{"compound": "YGa₂", "space_group": "P6/mmm, no. 191", "system": "under 1 GPa pressure", "method": "r²SCAN", "(V − V0)/V0 [%]": -1.212}
{"compound": "MgB₂C₂", "space_group": "P-3m1, no. 164", "method": "GGA-PBEsol", "mean atomic volume [Å^3/atom]": 7.3}
{"compound": "RbO₃Cl", "space_group": "R3m, no. 160", "observed": "formation enthalpy = -404 kJ/mol (298 K)", "method": "r²SCAN", "formation energy [eV atom⁻¹]": -0.84}
{"compound": "YP₆", "space_group": "Pm-3m, no. 221", "method": "PET-OMat-S (machine-learned potential)", "formation energy [eV atom⁻¹]": 0.84}
{"compound": "fluorite-type nickel disilicide", "system": "[001] axis strained uniaxially by -0.75%", "observed": "unstrained NiSi2 (Fm-3m): volume = 13.17 Å³/atom (diffraction)", "method": "PET-OMat-S (machine-learned potential)", "mean atomic volume [Å^3/atom]": 13.3}
{"compound": "LiPdGa₂", "space_group": "Fm-3m, no. 225", "system": "constrained to the LiPdAl₂ lattice", "method": "GGA-PBEsol", "average nearest-neighbor distance ⟨dNN⟩ [angstrom]": 2.619, "average Ga-site bond length (8 nearest neighbors) [angstrom]": 2.619}
{"compound": "Lu3InC", "space_group": "Pm-3m", "method": "GGA-PBEsol", "Hill-averaged Poisson ratio": 0.172, "longitudinal sound speed in the polycrystalline material [km/s]": 4.401, "vt (polycrystal) [km/s]": 2.769, "elastic Debye temperature θD [K]": 328.8}
{"compound": "YGaN₂", "space_group": "P-4m2, no. 115", "method": "DFT-LDA", "formation energy [eV atom⁻¹]": -1.13}
{"compound": "In₂GaN₃", "space_group": "I4/mmm, no. 139", "method": "DFT-LDA", "mean atomic volume [Å^3/atom]": 11.4}
{"compound": "NaPCO", "space_group": "R3m, no. 160", "method": "r²SCAN", "electron effective mass m* [mₑ]": 1.42}
{"compound": "rock-salt RbBr", "space_group": "Fm-3m", "system": "at 3 GPa", "observed": "RbBr (NaCl structure, Fm-3m) at ambient pressure: band gap = 7.2 eV", "method": "GW (G0W0 from PBE)", "computed lowest direct bandgap [eV]": 7.102}
{"compound": "CsCl-type YCu", "method": "DFT-LDA", "mean atomic volume [Å^3/atom]": 19.4}
{"compound": "AlB2As3", "space_group": "I-4m2", "method": "PET-MAD-S 1.6 (machine-learned potential)", "elastic constant C44 [GPa]": 94.92, "Hill-averaged Poisson ratio": 0.190, "Vickers hardness HV from an empirical formula [GPa]": 11.66, "longitudinal sound speed in the polycrystalline material [km/s]": 6.640, "vt (polycrystal) [km/s]": 4.108, "elastic Debye temperature θD [K]": 529.5}
{"compound": "β-MgPd₃", "space_group": "Pm-3m, no. 221", "method": "GGA-PBEsol", "mean atomic volume [Å^3/atom]": 14.9}
{"compound": "InGaAlP₃", "space_group": "P3m1, no. 156", "method": "r²SCAN+D3(BJ)", "vt (polycrystal) [km/s]": 3.454, "elastic Debye temperature θD [K]": 408.9}
{"compound": "elemental lithium", "space_group": "Im-3m, no. 229", "system": "+1.6% (001) biaxial strain", "observed": "unstrained Li (Im-3m): plasma energy = 6.4 eV (by fitting optical data)", "method": "r²SCAN", "average DOS within approximately ±0.2 eV of the Fermi level [states/eV per atom]": 0.438, "mean Fermi speed [10⁵ m/s]": 9.244, "isotropically averaged Drude plasma energy [eV]": 6.974, "Drude ħω_p (ab-plane component) [eV]": 6.946, "unscreened plasma frequency along c [eV]": 7.028, "product of resistivity and electron mean free path, averaged over directions [10⁻¹⁶ Ω m²]": 9.605}
{"compound": "CdMgTe2", "space_group": "P3m1", "method": "GGA-PBEsol", "Hill shear modulus [GPa]": 12.19, "Young's modulus (Voigt–Reuss–Hill average) [GPa]": 33.08, "elastic constant C11 [GPa]": 56.40, "elastic constant C12 [GPa]": 32.60, "elastic constant C13 [GPa]": 26.89}
{"compound": "rock-salt TiN", "space_group": "Fm-3m", "system": "+1.6% uniaxial strain along [111]", "method": "GGA-PBEsol", "(ρλ)_ab [10⁻¹⁶ Ω m²]": 5.884, "bulk resistivity × MFP, c direction [10⁻¹⁶ Ω m²]": 6.256, "ΔE vs. the undeformed cell [meV atom⁻¹]": 3.045, "applied uniaxial stress (σ > 0 for tension) [GPa]": 6.651}
{"compound": "BN", "space_group": "F-43m", "observed": "volume = 5.91 Å³/atom (diffraction)", "method": "PET-OMat-S (machine-learned potential)", "mean atomic volume [Å^3/atom]": 5.9}
{"compound": "ordered Cd₀.₅Zn₀.₅O", "space_group": "P3m1, no. 156", "method": "GGA-PBEsol", "bulk modulus K [GPa]": 116}
{"compound": "CsCl-type MgTl", "observed": "volume = 23.88 Å³/atom (diffraction)", "method": "DFT-LDA", "mean atomic volume [Å^3/atom]": 22.8}
{"compound": "wurtzite aluminium nitride", "space_group": "P6₃mc, no. 186", "system": "+2% (0001) biaxial strain", "observed": "unstrained AlN (P63mc): longitudinal speed of sound = 10.72 km/s (ceramic, hot pressed, 2 um grains, 1% voids), Debye temperature = 1150 K (298 K); unstrained AlN (wurtzite, P63mc): transverse speed of sound = 6333 m/s", "method": "GGA-PBEsol", "longitudinal sound speed in the polycrystalline material [km/s]": 10.26, "vt (polycrystal) [km/s]": 6.062, "elastic Debye temperature θD [K]": 906.3}
{"compound": "BeZnS₂", "space_group": "P3m1, no. 156", "method": "WC", "lowest Γ-point phonon frequency excluding acoustic modes (imaginary reported as negative) [cm⁻¹]": 108.1}
{"compound": "fcc palladium", "observed": "volume = 14.71 Å³/atom (diffraction)", "method": "DFT-LDA", "mean atomic volume [Å^3/atom]": 14.2}